DFT (PBEsol) predicts that tetragonal lead titanium tin oxide (PbTi2SnO6) in No. 123 has a V/N of 12.0 Å3/atom.

As measured, unstrained Se (P3221) has a volume of 27.10 Å³/atom (diffraction). PET-OMAD-S+D3(BJ) (machine-learned potential) gives Se in P3121 (-1.5% biaxial strain in the (0001) plane) a V/N of 22.0 Å3/atom.

Experimentally, VSrO3 (Pm-3m) has a volume of 11.33 Å³/atom (diffraction). DFT (r2SCAN) predicts that cubic VSrO3 (spin-unpolarized) has a V/N of 11.3 Å3/atom.

MACE-MPA-0 (machine-learned potential) gives monoclinic cadmium hafnium tin oxide (Cd4HfSnO8) in No. 10 a V/N of 13.3 Å3/atom.

PET-MAD-S 1.6 (machine-learned potential) gives tetragonal indium aluminum arsenide (In2AlAs3) in No. 119 a V/N of 26.4 Å3/atom.

DFT (PBE) predicts that beta-pyrochlore W2CsO6 has a V/N of 15.7 Å3/atom.

rev-vdW-DF2 predicts that monoclinic Pd2Se3S in No. 4 (-1% [010] uniaxial strain) has a V/N of 20.9 Å3/atom.

In the lab, unstrained Ta2O5 (Pmmm) shows a volume of 12.73 Å³/atom (diffraction). PET-MAD-S 1.6+D3(BJ) (machine-learned potential) predicts that orthorhombic tantalum oxide (Ta2O5) in No. 65 (-0.8% [100] uniaxial strain) has a V/N of 13.7 Å3/atom.

DFT-LDA gives tetragonal Sr2H2ClBr in No. 99 a V/N of 19.1 Å3/atom.

DFT-LDA predicts that W2SSe3 in P3m1 has a V/N of 18.8 Å3/atom.

As measured, AgGaTe2 (I-42d) has a volume of 29.51 Å³/atom (diffraction). DFT (PBEsol) gives AgGaTe2 in I-42d a V/N of 29.8 Å3/atom.

Experiment gives unstrained AgAlTe2 (I-42d) a volume of 29.31 Å³/atom (diffraction). PET-OMat-S (machine-learned potential) predicts that trigonal silver aluminum telluride (AgAlTe2) in No. 164 (+1.5% isotropic strain within the (0001) plane) has a V/N of 25.8 Å3/atom.

GFN1-xTB (tight binding) predicts that trigonal MoWS2Se2 in No. 156 has a V/N of 18.2 Å3/atom.

MACE-MPA-0 (machine-learned potential) gives trigonal titanium molybdenum nitride (Ti2MoN3) in No. 164 (under an applied pressure of 20 GPa) a V/N of 9.2 Å3/atom.

r2SCAN+rVV10 gives trigonal hafnium platinum selenide (HfPtSe4) in No. 164 a V/N of 23.6 Å3/atom.

As measured, unstrained MgNaBO3 (C2/c) has a volume of 10.02 Å³/atom (295 K, diffraction). DFT (PBE) gives monoclinic MgNaBO3 in No. 15 (-0.5% [100] uniaxial strain) a V/N of 10.3 Å3/atom.

DFT-LDA gives Hf2WNbO8 in Cmmm a V/N of 11.7 Å3/atom.

DFT (PBE) predicts that tetragonal vanadium ruthenium boride (V2RuB2) in No. 128 has a V/N of 10.1 Å3/atom.

DFT (PBEsol) predicts that Al3NP2 in C222 (-2% uniaxial strain along [100]) has a V/N of 16.3 Å3/atom.

DFT (PBEsol) predicts that orthorhombic lead hafnium tin oxide (Pb2HfSnO6) in No. 25 (+3.6% isotropic strain within the (001) plane) has a V/N of 14.6 Å3/atom.

DFT (PBEsol) gives GaSb-I (+1% isotropic strain within the (001) plane) a V/N of 28.8 Å3/atom.

DFT (r2SCAN) predicts that cubic perovskite CsCdF3 in Pm-3m has a V/N of 18.0 Å3/atom.

DFT (PBE) predicts that rhombohedral intermetallic Ta3V8W in No. 160 (+2.4% isotropic strain within the (0001) plane) has a V/N of 15.2 Å3/atom.

As measured, HfGeO4 (I41/a) at ambient pressure has a volume of 10.34 Å³/atom (diffraction). DFT (r2SCAN) gives scheelite-type HfGeO4 (under an applied pressure of 10 GPa) a V/N of 9.9 Å3/atom.